First-principles data

When FePdNi (#107) is calculated with HSE06, the magnetization M is 1.48 Bohr magnetons per atom.

We ran WC on LiN3 (R-3m) (remark: without LO-TO splitting) and found that its top zone-centre optical mode is 2161 cm⁻¹. In the lab, LiN3 (C2/m) shows a highest zone-centre phonon of 2092 cm⁻¹ (infrared-active asymmetric azide stretch).

When ScPtNiZn (#22) is calculated with r²SCAN+rVV10, the cell volume per atom is 14.4 Å3/atom.

We ran PBEsol+DMFT on Cr3Si-type Nb3Sb (at 4 GPa) and found that its largest persistent d-electron local moment in the paramagnet is 0.013 μB, its largest instantaneous d-shell magnetic moment is 1.735 μB and its ratio of the quasiparticle effective mass to the band mass is 1.107.

When Na2Rh (#225) (at 4 GPa) is calculated with r2SCAN, the magnetization M is 0.00 Bohr magnetons per atom.

When AlB2 (aluminium diboride) (#191) is calculated with r2SCAN, the a-axis length is 2.993 Å, the length of lattice vector c is 3.262 Å, the ρ is 3.190 g/cm^3, the average distance from each atom to its closest neighbor is 1.944 Å and the average distance from Al to its 12 nearest neighbors is 2.376 Å. As measured, it has a = 3.009, c = 3.262 Å (AlB2 type) and a density of 3.17 g/cm³ (hexagonal, X-ray density).

We ran GW (G₀W₀@PBE) on Al3BP3Sb (#38) and found that its computed VBM–CBM gap is 1.35 eV.

When Hg2MgSSe2 (#156) is calculated with HSE06, the computed lowest direct band-gap energy E_dir is 0.499 eV and the orientationally averaged effective hole mass (harmonic average) is 0.194 mₑ.